DFT results

| formula | symmetry | system | method | remark | result | expt. |
|---|---|---|---|---|---|---|
| MgZr3 | I4/mmm | +0.75% biaxial strain in the (001) plane | PBEsol | - | lowest q = 0 optical phonon frequency ν_opt (minus sign if imaginary) 111.0 1/cm | - |
| Ta4Pt | Fmmm, #69 | - | r2SCAN | - | unit cell dimension a 3.579 Å; b lattice parameter 4.386 Å; unit cell dimension c 22.19 Å; density ρ 17.52 g/cm3; mean nearest-neighbour (NN) spacing 2.783 Å; mean bond length at the Ta site for 14-fold coordination 3.040 Å | - |
| Ca2CrMoO8 | I-4m2, #119 | - | rMS-RPBEl | - | ΔH_f -2.3 eV atom⁻¹ | - |
| Sc2InY3N6 | P-3m1 | - | PET-OMAD-S+D3(BJ) (machine-learned potential) | - | Voigt–Reuss–Hill shear modulus 119.0 GPa; Young's modulus (Voigt–Reuss–Hill average) 293.6 GPa; elastic stiffness c11 351.5 GPa; elastic stiffness c12 103.0 GPa; elastic stiffness c13 100.4 GPa; elastic stiffness c33 344.0 GPa | - |
| Al4NAs2P | R3m | - | PBEsol | - | mean atomic volume 19 A^3/atom | - |
| cubic SiP2 | - | - | HSE06 | - | calculated VBM–CBM gap 0.0 eV | SiP2 (phase not stated): band gap = 2.0 eV |
| Ba2NiSbO6 | Fm-3m, #225 | - | r2SCAN | without LO-TO splitting | highest optical phonon frequency at Γ 629 1/cm | - |
| NaGaH4 | F-43m, #216 | - | RPA@r2SCAN | - | ΔH_f -0.1 eV atom⁻¹ | - |
| CaPtPb2O6 | Cmmm | +3% uniaxial strain along [100] | PBEsol | - | mean atomic volume 14 A^3/atom | - |
| TaTiSiC3 | P3m1, #156 | - | MACE-MPA-0 (machine-learned potential) | - | bulk modulus B 157 GPa | - |
| CdTe | R3m | - | PBEsol | doubtful | average electronic part of the relative permittivity 8.734; mean long-wavelength refractive index 2.955 | CdTe (F-43m): electronic permittivity = 7.3 (single crystal, 293 K, polished on pitch, infrared reflectivity), refractive index = 2.75 (at 1400 nm) |
| Ca2N2F | C2/c | +2% biaxial strain in the (001) plane | PET-OMat-S (machine-learned potential) | - | lowest q = 0 optical phonon frequency ν_opt (minus sign if imaginary) 129.0 1/cm | - |
| LaPd2Al3 | P6/mmm, #191 | - | LDA (VWN) | - | density of states within about 0.2 eV of the Fermi energy 0.477 states/eV per atom | - |
| Ru5Ni | P-6m2 | - | WC | - | density of states within about 0.2 eV of the Fermi energy 0.970 states/eV per atom | - |
| Pb5SSe2Te2 | R-3m, #166 | - | PBEsol | - | ΔH_f -0.5 eV atom⁻¹ | - |
| ScInO3 | R-3 | - | PBEsol | - | Voigt–Reuss–Hill shear modulus 72.28 GPa; Young's modulus (Voigt–Reuss–Hill average) 190.8 GPa; elastic stiffness c11 300.7 GPa; elastic stiffness c12 156.5 GPa; elastic stiffness c13 116.7 GPa | - |
| In2Al4P3Sb3 | P3m1, #156 | (11-20) biaxial strain, ε = -3% | r2SCAN | without LO-TO splitting | highest optical phonon frequency at Γ 463 1/cm | - |
| L12 Pt3In | - | (111) biaxial strain, ε = -0.8% | HISS | - | lowest q = 0 optical phonon frequency ν_opt (minus sign if imaginary) 111.2 1/cm | - |
| Ti2VWN2 | P4mm, #99 | - | TM | - | density of states within about 0.2 eV of the Fermi energy 0.650 states/eV per atom | - |
| Cu3Zn2Al | Cmmm, #65 | - | LDA | - | density of states within about 0.2 eV of the Fermi energy 0.203 states/eV per atom | - |
| LiZrIrSn | F-43m, #216 | - | PBEsol | - | calculated VBM–CBM gap 1.5 eV | - |
| Y3SbTe2 | P-3m1, #164 | - | SCAN | - | mean atomic volume 29 A^3/atom | - |
| Pb2SnBr6 | R-3m | at 3 GPa | r2SCAN+rVV10 | - | unit cell dimension a 4.230 Å; unit cell dimension c 53.74 Å; density ρ 6.059 g/cm3; mean nearest-neighbour (NN) spacing 2.973 Å; d_min(Br–first shell) 2.946 Å; first-shell Br bond distance (max.) 2.987 Å | - |
| HfZr2Cu | P4/mmm, #123 | - | r2SCAN | - | unit cell dimension a 3.171 Å; unit cell dimension c 7.951 Å; density ρ 8.817 g/cm3; mean nearest-neighbour (NN) spacing 2.928 Å; d_min(Cu–first shell) 2.856 Å; first-shell Cu bond distance (max.) 3.171 Å | - |
| Nb4InC2O | P-6m2, #187 | - | PBEsol | - | ΔH_f -0.9 eV atom⁻¹ | - |
| Ir3In2Al | P4/mmm, #123 | - | AM05 | - | calculated VBM–CBM gap 0.0 eV | - |
| Na2TlPS4 | I-42m, #121 | - | MACE-MPA-0 (machine-learned potential) | - | ΔH_f -0.7 eV atom⁻¹ | - |
| YCd2SbO6 | R3 | - | HISS | - | Debye temperature (elastic) 477.4 K | - |
| Cu2MnGeSe3Te | Cm | - | optB86b-vdW | - | calculated VBM–CBM gap 0.0 eV | - |
| CsRbCa2As2 | P4mm, #99 | - | PET-MAD-S 1.6 (machine-learned potential) | - | elastic stiffness c44 7.55 GPa; ν (Hill average) 0.270; polycrystalline longitudinal sound velocity 3.350 km/s; S-wave velocity of the polycrystalline material 1.881 km/s; Debye temperature (elastic) 188.6 K | - |
| MgPd5Se | P4/mmm | - | PBEsol | - | electron-phonon resistivity at 300 K 24 uOhm cm | - |
| 4H-Au | P63/mmc, #194 | relaxed from P63/mmc | PET-OMAD-S (machine-learned potential) | - | mean atomic volume 17 A^3/atom | Au (Fm-3m): volume = 16.88 Å³/atom (293 K, diffraction) |